DFT results

## Zr2LiAu (P4/mmm)
HSE results
average DOS within approximately ±0.2 eV of the Fermi level: 0.850 states/eV per atom
average band velocity magnitude at E_F: 4.521 10⁵ m/s

## B6N2P2SbAs (P1)
r2SCAN-L results
computed smallest direct gap: 1.135 eV

## YCoAl5 (P4/mmm), +3% [100] uniaxial strain, lateral dimensions fixed
MACE-MPA-0 (machine-learned potential) results
remark: without LO-TO splitting
maximum zone-center phonon frequency (no LO-TO splitting): 363 cm⁻¹

## NbPtGa (F-43m)
PET-OMAD-S (machine-learned potential) results
formation energy from the elements: -0.57 eV/atom

## YAuSSe (Cmm2)
GGA-PBEsol results
formation energy from the elements: -1.21 eV/atom

## HfIn6 (Fm-3m)
r2SCAN+D3(BJ)-ATM results
average DOS within approximately ±0.2 eV of the Fermi level: 0.435 states/eV per atom

## Sn2NiF6 (P-3)
HSE results
hole effective mass (harmonic mean over directions): 2.929 m₀
maximum atom-resolved spin moment: 1.804 μB

## Y2ZrZn (P4mm), on the lattice of Sc2ZrZn
r²SCAN results
average DOS within approximately ±0.2 eV of the Fermi level: 1.079 states/eV per atom
average band velocity magnitude at E_F: 2.650 10⁵ m/s
unscreened plasma energy averaged over polarisation directions: 3.665 eV
ab-plane unscreened plasma frequency: 3.909 eV
Drude plasma energy ħω_p along the c axis: 3.119 eV
directionally averaged resistivity–mean free path product: 11.70 10⁻¹⁶ Ω m²

## Mo2GaC (R3m)
GGA-PBEsol results
remark: without LO-TO splitting
maximum zone-center phonon frequency (no LO-TO splitting): 664 cm⁻¹

## Mg4STe2Se (Pm)
LDA+SOC results
transverse sound velocity v_t of the polycrystalline aggregate: 2.032 km/s
elastic Debye temperature θ_D: 225.1 K

## Ga3N2As (P3m1), -2% biaxial strain in the (10-10) plane
PET-MAD-S 1.6 (machine-learned potential) results
frequency of the lowest Γ-point optical mode (negative values denote imaginary frequencies): 35.99 cm⁻¹

## CrAu2Pd (P4/mmm)
optB88-vdW results
average DOS within approximately ±0.4 eV of the Fermi level: 0.653 states/eV per atom
spin polarization P close to the Fermi level: 79.32 %
maximum atom-resolved spin moment: 3.511 μB

## Cd2AlPO2 (Cmc21)
TASK results
computed band gap: 1.80 eV

## BaHgSe2 (Amm2), uniaxially strained by -1% along [100]
PET-MAD-S 1.6 (machine-learned potential) results
strain energy per atom: 0.480 meV atom⁻¹
uniaxial stress σ (positive in tension): -0.481 GPa

## δ′-NbN (P63/mmc), under biaxial strain of -0.5% in the (11-20) plane
PET-OMat-S (machine-learned potential) results
mean atomic volume: 10.9 Å³ per atom
observed: unstrained NbN (P63/mmc): volume 10.55 Å³/atom (diffraction)

## OsOCl2 (Immm)
r2SCAN+D3(BJ) results
formation energy from the elements: -0.86 eV/atom

## Zr2Si3C5 (I-4m2)
r2SCAN+rVV10 results
average DOS within approximately ±0.2 eV of the Fermi level: 0.083 states/eV per atom

## cubic CdTe, under biaxial strain of -2% in the (111) plane
WC results
computed smallest direct gap: 0.626 eV
observed: unstrained CdTe (zinc blende, F-43m): band gap 1.5 eV

## ordered InSe0.5S0.5 (P3m1)
r2SCAN+D3(BJ) results
remark: without LO-TO splitting
maximum zone-center phonon frequency (no LO-TO splitting): 280 cm⁻¹

## ordered Cd0.5Zn0.5O (P3m1)
r2SCAN+D4 results
remark: doubtful: the gap is so narrow that the bands may be crossed or inverted
computed band gap: 0.02 eV

## PdAg (Pm-3m)
LDA results
mean atomic volume: 15.1 Å³ per atom

## Sr2HfPtO6 (C2/m), under biaxial strain of -1.5% in the (001) plane
HSE results
computed smallest direct gap: 3.573 eV

## Ca2NF (R-3m)
AFQMC results
cohesion energy: 4.500 eV/atom

## Ca4AuCu (I422), under biaxial strain of -1% in the (001) plane
GGA-PBEsol results
mean atomic volume: 27.6 Å³ per atom